Experimentally, undoped CuCNS (P63mc) has a band gap of 3.6 eV. We ran DD-PBE0 on Fe substituting for Cu in CuCNS in P63mc (1 in 8) and found that its theoretical widest gap in the density of states around EF is 2.682 eV, its theoretical ε(lowest unoccupied) − ε(highest occupied) is 2.682 eV, its net spin magnetization integrated over the cell is 3 μB and its highest spin moment of any atom is 2.679 μB.

When a gallium atom occupying an aluminum lattice site (site 2 of 2) in MgAl₄O₇ in #15 (sublattice concentration 1/16) is calculated with HSE, the theoretical widest gap in the density of states around EF is 6.025 eV and the theoretical ε(lowest unoccupied) − ε(highest occupied) is 6.025 eV.

When Fr₂AgAuCl₆ in #139 is calculated with HSE, the theoretical widest gap in the density of states around EF is 2.078 eV and the theoretical ε(lowest unoccupied) − ε(highest occupied) is 1.351 eV.

We ran HSE06+D3(BJ) on neutral antisite tellurium on the selenium sublattice in TeSe₂ in #5 (supercell of 24 atoms) and found that its theoretical widest gap in the density of states around EF is 1.144 eV and its theoretical ε(lowest unoccupied) − ε(highest occupied) is 1.144 eV.

We ran HSE on MgZn₂WO₆ in #146 and found that its theoretical widest gap in the density of states around EF is 4.171 eV and its theoretical ε(lowest unoccupied) − ε(highest occupied) is 4.171 eV.

When KHTe in P1 is calculated with HISS (remark: doubtful), the theoretical widest gap in the density of states around EF is 1.348 eV and the theoretical ε(lowest unoccupied) − ε(highest occupied) is 1.348 eV.

Experiment gives ZrO2 (P42/nmc) a band gap of 5.8 eV (tetragonal). When t-ZrO₂ is calculated with HSE03, the theoretical widest gap in the density of states around EF is 5.474 eV and the theoretical ε(lowest unoccupied) − ε(highest occupied) is 5.474 eV.

We ran HSE on a neutral O vacancy in Ba5Bi2O2 in P4/mmm (36-atom cell) (remark: doubtful: the moment doesn't fit the electron count, so bands are partly filled on this k-mesh) and found that its theoretical widest gap in the density of states around EF is 0.204 eV, its theoretical ε(lowest unoccupied) − ε(highest occupied) is 0.000 eV, its net spin magnetization integrated over the cell is 1.251 μB and its highest spin moment of any atom is 0.029 μB.